At the SevenNet-l3i5 (machine-learned potential) level, NiLi7 (space group Fm-3m) (remark: without LO-TO splitting) shows a highest phonon wavenumber at q = 0 (without LO–TO splitting) of 465 cm⁻¹.
According to PET-OMat-S (machine-learned potential), ZnPtAs (space group F-43m) (remark: without LO-TO splitting) has a highest phonon wavenumber at q = 0 (without LO–TO splitting) of 149 cm⁻¹.
At the DFT (PBEsol) level, Ca<sub>2</sub>GaIO<sub>6</sub> (space group R3) (remark: without LO-TO splitting) shows a highest phonon wavenumber at q = 0 (without LO–TO splitting) of 686 cm⁻¹.
At the DFT (PBEsol) level, CaYCu<sub>2</sub>Ge<sub>2</sub> (space group P-3m1) (remark: without LO-TO splitting) shows a highest phonon wavenumber at q = 0 (without LO–TO splitting) of 229 cm⁻¹.
At the r²SCAN+D3(BJ)-ATM level, AlNbO4 (space group F-43m) (remark: without LO-TO splitting) shows a highest phonon wavenumber at q = 0 (without LO–TO splitting) of 1047 cm⁻¹.
At the DFT (r2SCAN) level, Fe6ZnSi (space group P4/mmm) (on the lattice of Fe6SnSi) (remark: doubtful: it relaxed to a cell whose proportions differ from the given one's by over 8%; without LO-TO splitting) shows a highest phonon wavenumber at q = 0 (without LO–TO splitting) of 308 cm⁻¹.
At the r²SCAN+D3(BJ) level, Zr<sub>2</sub>Sn<sub>2</sub>PtS<sub>10</sub> (space group P-3m1) (at a pressure of 0.5 GPa) (remark: without LO-TO splitting) shows a highest phonon wavenumber at q = 0 (without LO–TO splitting) of 370 cm⁻¹.
At the SevenNet-0 (machine-learned potential) level, Pd4AuSn (space group C2/m) (+0.75% uniaxial strain along [001]) (remark: without LO-TO splitting) shows a highest phonon wavenumber at q = 0 (without LO–TO splitting) of 156 cm⁻¹.
According to DFT (PBEsol), CsIrTe<sub>2</sub> (space group R-3m) (remark: without LO-TO splitting) has a highest phonon wavenumber at q = 0 (without LO–TO splitting) of 177 cm⁻¹.
At the DFT (PBEsol) level, NaC<sub>2</sub>O<sub>2</sub> (space group C2/m) (remark: without LO-TO splitting) shows a highest phonon wavenumber at q = 0 (without LO–TO splitting) of 1818 cm⁻¹.
At the HISS level, Zr<sub>5</sub>Li (space group P4/mmm) (remark: without LO-TO splitting) shows a highest phonon wavenumber at q = 0 (without LO–TO splitting) of 364 cm⁻¹.
At the DFT (r2SCAN) level, BeCdGeS3O (space group P1) (+1% biaxial strain in the (010) plane) (remark: without LO-TO splitting) shows a highest phonon wavenumber at q = 0 (without LO–TO splitting) of 792 cm⁻¹.
According to PET-MAD-S 1.6 (machine-learned potential), Hf<sub>4</sub>C<sub>3</sub>N (space group P4/mmm) (remark: without LO-TO splitting) has a highest phonon wavenumber at q = 0 (without LO–TO splitting) of 600 cm⁻¹.
According to MACE-MPA-0 (machine-learned potential), InGa<sub>3</sub>BP<sub>5</sub> (space group R3m) (remark: without LO-TO splitting) has a highest phonon wavenumber at q = 0 (without LO–TO splitting) of 577 cm⁻¹.
According to DFT (PBEsol), Mg3ZnO4 (space group Cmmm) (at 2 GPa) (remark: without LO-TO splitting) has a highest phonon wavenumber at q = 0 (without LO–TO splitting) of 565 cm⁻¹.
According to DFT (r2SCAN), RbIrSe<sub>2</sub> (space group R3m) (remark: without LO-TO splitting) has a highest phonon wavenumber at q = 0 (without LO–TO splitting) of 214 cm⁻¹.
At the DFT (PBEsol) level, In<sub>3</sub>AlN<sub>4</sub> (space group R3m) (remark: without LO-TO splitting) shows a highest phonon wavenumber at q = 0 (without LO–TO splitting) of 736 cm⁻¹.
According to N12, Lu<sub>3</sub>CuO<sub>6</sub> (space group P-1) (remark: without LO-TO splitting) has a highest phonon wavenumber at q = 0 (without LO–TO splitting) of 645 cm⁻¹.
At the DFT (r2SCAN) level, cesium hexafluoroosmate(V) (space group R-3m) ([1-100]–[11-20] shear strain: +3.6%) (remark: without LO-TO splitting) shows a highest phonon wavenumber at q = 0 (without LO–TO splitting) of 677 cm⁻¹.
At the PET-MAD-S 1.6 (machine-learned potential) level, Ca<sub>8</sub>AgAu<sub>3</sub> (space group P422) (remark: without LO-TO splitting) shows a highest phonon wavenumber at q = 0 (without LO–TO splitting) of 189 cm⁻¹.
According to hybrid DFT (HSE06), silver tetrathiophosphate (space group I-42m) (remark: without LO-TO splitting) has a highest phonon wavenumber at q = 0 (without LO–TO splitting) of 512 cm⁻¹.
According to DFT (PBEsol), Au2Ga2Se3Te (space group C2) (remark: without LO-TO splitting) has a highest phonon wavenumber at q = 0 (without LO–TO splitting) of 236 cm⁻¹.
According to PET-OMAD-S (machine-learned potential), MgO (space group R3m) (on the lattice of ZnO) (remark: without LO-TO splitting) has a highest phonon wavenumber at q = 0 (without LO–TO splitting) of 645 cm⁻¹. Experiment gives unstrained MgO (rocksalt, Fm-3m) a highest zone-centre phonon of 396.5 cm⁻¹ (single crystal, 295 K, infrared reflectance).
According to hybrid DFT (HSE06), MgLuNO (space group Pmc2<sub>1</sub>) (same cell size and shape as MgLaNO) (remark: without LO-TO splitting) has a highest phonon wavenumber at q = 0 (without LO–TO splitting) of 502 cm⁻¹.
According to DFT (PBEsol), PbZn<sub>3</sub>S<sub>3</sub>Te (space group P3m1) (remark: without LO-TO splitting) has a highest phonon wavenumber at q = 0 (without LO–TO splitting) of 327 cm⁻¹.
At the hybrid DFT (HSE06) level, YLuHgO2 (space group I4mm) (remark: without LO-TO splitting) shows a highest phonon wavenumber at q = 0 (without LO–TO splitting) of 516 cm⁻¹.
According to PET-MAD-S 1.6 (machine-learned potential), TiSn3S6Se2 (space group R-3m) (remark: without LO-TO splitting) has a highest phonon wavenumber at q = 0 (without LO–TO splitting) of 338 cm⁻¹.
According to DFT (PBEsol), L12 Pd3Sn (space group Pm-3m) (remark: without LO-TO splitting) has a highest phonon wavenumber at q = 0 (without LO–TO splitting) of 207 cm⁻¹.
At the PET-MAD-S 1.6 (machine-learned potential) level, Ti<sub>2</sub>NbB<sub>2</sub> (space group P4/mbm) (remark: without LO-TO splitting) shows a highest phonon wavenumber at q = 0 (without LO–TO splitting) of 725 cm⁻¹.
At the hybrid DFT (HSE06) level, CaLa<sub>2</sub>Zn (space group P4/mmm) ((100) biaxial strain, ε = +0.8%) (remark: without LO-TO splitting) shows a highest phonon wavenumber at q = 0 (without LO–TO splitting) of 138 cm⁻¹.
At the hybrid DFT (HSE06) level, Sr<sub>4</sub>PtAu (space group P4/mmm) (remark: without LO-TO splitting) shows a highest phonon wavenumber at q = 0 (without LO–TO splitting) of 137 cm⁻¹.
According to DFT (PBEsol), delafossite ScCuO<sub>2</sub> (space group R-3m) (+1.5% biaxial strain parallel to (11-20), zero out-of-plane strain) (remark: without LO-TO splitting) has a highest phonon wavenumber at q = 0 (without LO–TO splitting) of 658 cm⁻¹.